Computed values

HSE06@PBE predicts that InGa2Al3N6 (Cm, #8) has a calculated largest gap near EF of 3.193 eV and a calculated energy gap between occupied and unoccupied states of 3.193 eV.

HSE06 gives a neutral Sc antisite on the Y site (Sc_Y) (site 2 of 2) in Y2ScInN4 (R3m, #160) (32-atom cell) a calculated largest gap near EF of 1.827 eV and a calculated energy gap between occupied and unoccupied states of 1.827 eV.

HSE06@PBE gives a neutral Se antisite on the S site (Se_S) (site 1 of 2) in Mo2S2SeTe (P3m1, #156) (under -3% of biaxial strain in the (0001) plane, 24-atom cell) a calculated largest gap near EF of 1.055 eV and a calculated energy gap between occupied and unoccupied states of 1.055 eV.

Experiment gives BaSi2 (Pnma) a band gap of 1.3 eV (orthorhombic, BaSi2 type, 300 K, indirect; one of two listed values). LDA gives orthorhombic barium disilicide a calculated largest gap near EF of 0.727 eV and a calculated energy gap between occupied and unoccupied states of 0.727 eV.

HSE03 gives a neutral H interstitial in LaYGeO5 (Pc) (32-atom cell) a calculated largest gap near EF of 2.971 eV, a calculated energy gap between occupied and unoccupied states of 1.501 eV, a net spin magnetization integrated over the cell of 1 μB and a highest spin magnetic moment among all atomic sites of 0.201 μB.

PBEsol gives SiGe5N8 (Pm, #6) a calculated largest gap near EF of 2.510 eV and a calculated energy gap between occupied and unoccupied states of 2.510 eV.

PBE predicts that a Bi-for-Mo substitution (Bi_Mo) in a sheet of molybdenum disulfide (MoS2) (1 in 12) has a calculated largest gap near EF of 0.572 eV and a calculated energy gap between occupied and unoccupied states of 0.000 eV.

PBEsol predicts that a Ca-for-Na substitution (Ca_Na) in sodium bifluoride (NaHF2) (R-3m, #166) (1 in 8) has a calculated largest gap near EF of 6.450 eV and a calculated energy gap between occupied and unoccupied states of 0.000 eV.

HSE06@PBE predicts that a neutral He interstitial defect (He_i) in GeSi3O8 (Cmmm, #65) (24-atom cell) has a calculated largest gap near EF of 6.096 eV and a calculated energy gap between occupied and unoccupied states of 6.096 eV.

LDA predicts that a Zn-for-Ga substitution (Zn_Ga) (site 3 of 5) in Ga5AlP4As2 (P3m1, #156) (1 in 15) has a calculated largest gap near EF of 0.242 eV and a calculated energy gap between occupied and unoccupied states of 0.000 eV.

Experimentally, Ga2AlN3 (alloy, P63mc) has a band gap of 4.09 eV (film, photoluminescence peak). PBE0 gives Ga2AlN3 (P3m1, #156) (under +4.5% of biaxial strain in the (0001) plane ({111} on the underlying cubic axes)) a calculated largest gap near EF of 3.641 eV and a calculated energy gap between occupied and unoccupied states of 3.641 eV.

GFN1-xTB (tight binding) predicts that a neutral H interstitial in GeSi5C6 (P3m1) (48-atom cell) has a calculated largest gap near EF of 1.437 eV and a calculated energy gap between occupied and unoccupied states of 0.000 eV.

r2SCAN+rVV10 predicts that the neutral N vacancy (V_N) (site 1 of 8) in Sc3In4GaBAl3N12 (P3, #143) (24-atom cell) has a calculated largest gap near EF of 0.763 eV and a calculated energy gap between occupied and unoccupied states of 0.000 eV.

Experiment gives undoped GeI2 (P-3m1) a band gap of 2.59 eV (optical measurement). HSE06@PBE gives a Mg-for-Ge substitution (Mg_Ge) in CdI2-type germanium diiodide (1 in 9) a calculated largest gap near EF of 2.695 eV and a calculated energy gap between occupied and unoccupied states of 2.695 eV.

PBEsol predicts that BaCa2S3 (P-3m1, #164) has a calculated largest gap near EF of 1.822 eV and a calculated energy gap between occupied and unoccupied states of 1.822 eV.

PBE gives zinc-blende zirconium carbide (F-43m, #216) a calculated largest gap near EF of 0.493 eV and a calculated energy gap between occupied and unoccupied states of 0.493 eV.

HSE06+D3(BJ) predicts that a neutral C vacancy (site 1 of 2) in 4H-GeC (P63mc) (under -2% of biaxial strain in the (0001) plane, 32-atom cell) has a calculated largest gap near EF of 0.378 eV and a calculated energy gap between occupied and unoccupied states of 0.000 eV.

r2SCAN gives the neutral N vacancy (V_N) (next to 1 Ga) in Sr6AlGaN6 (P-6, #174) (28-atom cell) (remark: doubtful: the moment doesn't fit the electron count, so bands are partly filled on this k-mesh) a calculated largest gap near EF of 0.568 eV and a calculated energy gap between occupied and unoccupied states of 0.000 eV.

PBEsol predicts that InGa4AlP6 (P3m1) has a calculated largest gap near EF of 0.959 eV and a calculated energy gap between occupied and unoccupied states of 0.959 eV.

As measured, undoped Ga0.5In0.5P (alloy, F-43m) has a band gap of 1.9 eV (298 K, direct, random alloy (disordered Ga/In)). HSE06@PBE predicts that a neutral Ga antisite on the In site (Ga_In) (site 1 of 3) in InGaP2 (Pm, #6) (24-atom cell) has a calculated largest gap near EF of 1.588 eV and a calculated energy gap between occupied and unoccupied states of 1.588 eV.

HSE06 gives a neutral N self-interstitial (N_i) in Mg3ZnSi4N8 (P1, #1) (32-atom cell) (remark: doubtful) a calculated largest gap near EF of 2.194 eV.

PBEsol predicts that a B-for-Si substitution (B_Si) in GeSiN2O (P21, #4) (16.7% B) has a calculated largest gap near EF of 3.480 eV and a calculated energy gap between occupied and unoccupied states of 0.078 eV.

Experimentally, undoped SiC (6H, P63mc) has a band gap of 3.0 eV (UV-Vis-NIR transmission). r2SCAN gives P substituting for Si (site 3 of 3) in 6H-SiC (P63mc) (16.7% P) (remark: doubtful) a calculated largest gap near EF of 1.303 eV.

Experiment gives CaTe (Fm-3m) an optical gap of 4.1 eV. PBE+D3 predicts that rock-salt CaTe (Fm-3m) has a calculated largest gap near EF of 1.784 eV and a calculated energy gap between occupied and unoccupied states of 1.784 eV.